DFT results

Formula  Symmetry  Theory  Enthalpy of formation [eV atom⁻¹]  experiment
spinel silicon nitride  -  HSE06  -1.05  formation enthalpy -776 kJ/mol, or -1.149 eV/atom (powder, oxide melt drop solution calorimetry)
Th3Ir  I-42m  r2SCAN  -0.51  -
Pb2HgO3  C2/c  r2SCAN+rVV10  -0.99  -
tetragonal Al3ZnLi4  #115  r2SCAN  -0.23  -
AlBC2  R-3m  r2SCAN  0.72  -
LiUO2(BO3)  P1  PBEsol  -2.71  -
Mg2HfAl5B4  P-6m2  PBEsol  -0.24  -
trigonal Ir6Mo2B  #164  r2SCAN  -0.13  -
orthorhombic AlMgSi  #63  r2SCAN  0.05  -
hexagonal CuCaSb  #194  HSE06  -0.81  -
Lu2IrH2  I4/mmm  r2SCAN  -0.86  -
tetragonal ordered Mg0.25Hg0.25Cd0.5  #139  r2SCAN  -0.06  -
orthorhombic Zn2LiNaP2  #26  r2SCAN+rVV10  -0.52  -
tetragonal RuZr2N2  #139  r2SCAN  -1.57  -
HfPtSi  Pnma  r2SCAN  -1.16  -
cubic Pb3Ac4  #220  r2SCAN+rVV10  -0.79  -
CsBiF4  P21/c  rev-vdW-DF2  -2.68  -
cubic copper antimony diselenide  #216  r2SCAN  -0.10  CuSbSe2 (Pnma): formation enthalpy -98.5 kJ/mol (298 K, EMF)
trigonal SnZnAcH  #156  r2SCAN  -0.70  -
orthorhombic PbAg2Ba  #59  r2SCAN  -0.34  -
tetragonal PdTlPS4  #132  r2SCAN+rVV10  -0.41  -
YPd2Be3  P6/mmm  r2SCAN  -0.50  -
Na2Ca2I3Br3  R3  r2SCAN  -1.88  -
Zr3Sb  I-42m  r2SCAN+rVV10  -0.57  -